Calculated properties

PdTl₂F₆ (space group #225) (-2.25% axial strain in the [110] direction) was studied in DFT-PBEsol (remark: without LO-TO splitting), where its ω_max(Γ) equals 587 cm^-1.

Ba₂AgO₄ (space group #139) was studied in DFT-HSE06 (remark: without LO-TO splitting), where its ω_max(Γ) equals 539 cm^-1.

CaPd₂Sn (space group #166) (+4.5% axial strain in the [1-100] direction) was studied in DFT-r2SCAN (remark: without LO-TO splitting), where its ω_max(Γ) equals 219 cm^-1.

Ag2CdPbO4 (space group I-42m) was studied in DFT-PBEsol (remark: without LO-TO splitting), where its ω_max(Γ) equals 481 cm^-1.

LiSc₂NbO₆ (space group #146) was studied in DFT-HSE06 (remark: without LO-TO splitting), where its ω_max(Γ) equals 753 cm^-1.

In2Au4SbBi (space group Fmmm) was studied in DFT-PBEsol (remark: without LO-TO splitting), where its ω_max(Γ) equals 133 cm^-1.

CuCNTe (space group R3m) was studied in DFT-PBEsol (remark: without LO-TO splitting), where its ω_max(Γ) equals 2168 cm^-1.

Within MACE-MPA-0 (machine-learned potential), ZrIrAuIn (space group #216) (remark: without LO-TO splitting) is found to have an ω_max(Γ) of 144 cm^-1.

Within SevenNet-0 (machine-learned potential), Ta2AsP (space group Imm2) (remark: without LO-TO splitting) is found to have an ω_max(Γ) of 332 cm^-1.

Within DFT-PBEsol, Al3Zn2Sn (space group P4/mmm) (remark: without LO-TO splitting) is found to have an ω_max(Γ) of 226 cm^-1.

Within rVV10, RuO₄ (space group #121) (remark: without LO-TO splitting) is found to have an ω_max(Γ) of 912 cm^-1.

Within DFT-r2SCAN, HfPd₆In (space group #123) (remark: without LO-TO splitting) is found to have an ω_max(Γ) of 196 cm^-1.

Within DFT-PBEsol, matlockite-type GdOCl (remark: without LO-TO splitting) is found to have an ω_max(Γ) of 543 cm^-1.

Within DFT-HSE06, CsRbSn₂O₃ (space group #166) (biaxially strained by -2.4% in the (10-10) plane, cell otherwise fixed) (remark: without LO-TO splitting) is found to have an ω_max(Γ) of 716 cm^-1.

Cu2HgSnS4 (space group I-42m) was studied in DFT-PBEsol (remark: without LO-TO splitting), where its ω_max(Γ) equals 337 cm^-1.

Within DFT-PBEsol, HfSn₂PtS₈ (space group #12) (remark: without LO-TO splitting) is found to have an ω_max(Γ) of 331 cm^-1.

Ag₅Al (space group #123) (at a pressure of 1.5 GPa) was studied in DFT-r2SCAN (remark: without LO-TO splitting), where its ω_max(Γ) equals 251 cm^-1.

Measurements on AlN (F-43m) find a highest zone-centre phonon of 646 cm⁻¹ (film, infrared spectroscopic ellipsometry). Within DFT-PBEsol, AlN (space group #136) (remark: without LO-TO splitting) is found to have an ω_max(Γ) of 806 cm^-1.

Within r2SCAN+D3(BJ), ordered In₀.₂₅Al₀.₇₅Se (space group #186) (at a pressure of 1.5 GPa) (remark: without LO-TO splitting) is found to have an ω_max(Γ) of 467 cm^-1.

Within DFT-HSE06, FrOsF₆ (space group #166) ((10-10)-plane biaxial strain: -1%) (remark: without LO-TO splitting) is found to have an ω_max(Γ) of 693 cm^-1.

Within DFT (LDA), LiSrIrH₆ (space group #216) (remark: without LO-TO splitting) is found to have an ω_max(Γ) of 2069 cm^-1.

HgSiF₆ (space group #148) was studied in DFT-r2SCAN (remark: without LO-TO splitting), where its ω_max(Γ) equals 697 cm^-1.

Within DFT-r2SCAN, AlVO4 (space group F-43m) (+1% biaxial strain in the (001) plane) (remark: without LO-TO splitting) is found to have an ω_max(Γ) of 1048 cm^-1.

As measured, MoSe2 (bilayer, P63/mmc) has a highest zone-centre phonon of 354 cm⁻¹ (few layers, 2 layers, 4 K, near-resonant Raman). Within rVV10, 3R-MoSe₂ (-3% axial strain in the [11-20] direction) (remark: without LO-TO splitting) is found to have an ω_max(Γ) of 331 cm^-1.

Within WC, Pd₃In (space group #221) (remark: without LO-TO splitting) is found to have an ω_max(Γ) of 205 cm^-1.

AsSeCl (space group P3m1) (+3% biaxial strain in the (0001) plane, other dimensions held) was studied in r2SCAN+D3(BJ) (remark: without LO-TO splitting), where its ω_max(Γ) equals 262 cm^-1.

RbKSb2S4 (space group C2) (+1.6% biaxial strain in the (001) plane) was studied in DFT-r2SCAN (remark: without LO-TO splitting), where its ω_max(Γ) equals 339 cm^-1.

Within DFT-HSE06, LuRuSn (space group #129) (remark: without LO-TO splitting) is found to have an ω_max(Γ) of 227 cm^-1.

ordered Sn₀.₃₇₅Si₀.₆₂₅ (space group #160) was studied in rev-vdW-DF2 (remark: without LO-TO splitting), where its ω_max(Γ) equals 450 cm^-1.

RbIn₂BiI₆ (space group #146) was studied in DFT-HSE06 (remark: without LO-TO splitting), where its ω_max(Γ) equals 108 cm^-1.

Within DFT-r2SCAN, Mg₃GeS₄ (space group #121) (constrained to the Mg₃GeSe₄ lattice) (remark: without LO-TO splitting) is found to have an ω_max(Γ) of 268 cm^-1.

Al₃BN₂P₂ (space group #8) (constrained to the Al₃BN₂As₂ lattice) was studied in DFT-r2SCAN (remark: without LO-TO splitting), where its ω_max(Γ) equals 714 cm^-1.